trigonal InSnCrF6 [P3] / LDA+U+SOC / highest spin moment of any atom: 2.951 Bohr magnetons / maximum magnitude of the site-projected orbital moment: 0.048 Bohr magnetons
tetragonal Li2SrSiO4 [I-42m] / B3LYP / computed E_g^dir: 7.808 eV
Cs2Al2P2S [C2/m], +2% biaxial strain in the (001) plane, other dimensions held / hybrid DFT (HSE06) / lowest q = 0 optical phonon frequency ν_opt (minus sign if imaginary): 47.81 cm^-1
trigonal Hf2Ti2C [P-3m1] / MACE-MPA-0 (machine-learned potential) / lowest q = 0 optical phonon frequency ν_opt (minus sign if imaginary): 60.46 cm^-1
cubic TaZr3C4 [Pm-3m] / hybrid DFT (HSE06) (remark: doubtful: it includes the strain energy of another functional's geometry) / formation enthalpy: -0.96 eV/atom
tetragonal KAgTe [P4/nmm] / hybrid DFT (HSE06) / D_calc: 4.905 g/cc / average nearest-neighbor distance: 3.144 Å / lattice parameter along the a axis: 4.828 Å / lattice constant c: 7.975 Å / average distance from the K site to its 9 nearest neighbors: 3.570 Å
trigonal W2Al [P-3m1] / r2SCAN+rVV10 / computed band gap: 0.00 eV
rhombohedral La2ZnPdO6 [R-3] / r2SCAN+rVV10 / formation enthalpy: -2.48 eV/atom
rock-salt NbC [Fm-3m] / LDA (VWN) / density of states within about 0.4 eV of the Fermi energy: 0.370 states/eV per atom
trigonal CsRb2At3 [P-3m1] / DFT (r2SCAN) (remark: without LO-TO splitting) / highest optical phonon frequency at Γ: 81 cm^-1
cubic Mg2FeH6 [Fm-3m], pressure: 20 GPa / PET-OMAD-S (machine-learned potential) / V/N: 5.9 Å^3/atom [expt.: Mg2FeH6 (Fm-3m) at ambient pressure: volume 7.38 Å³/atom (diffraction)]
cubic Sr3BiBr3 [Pm-3m] / PET-MAD-S 1.6 (machine-learned potential) / incompressibility: 28 GPa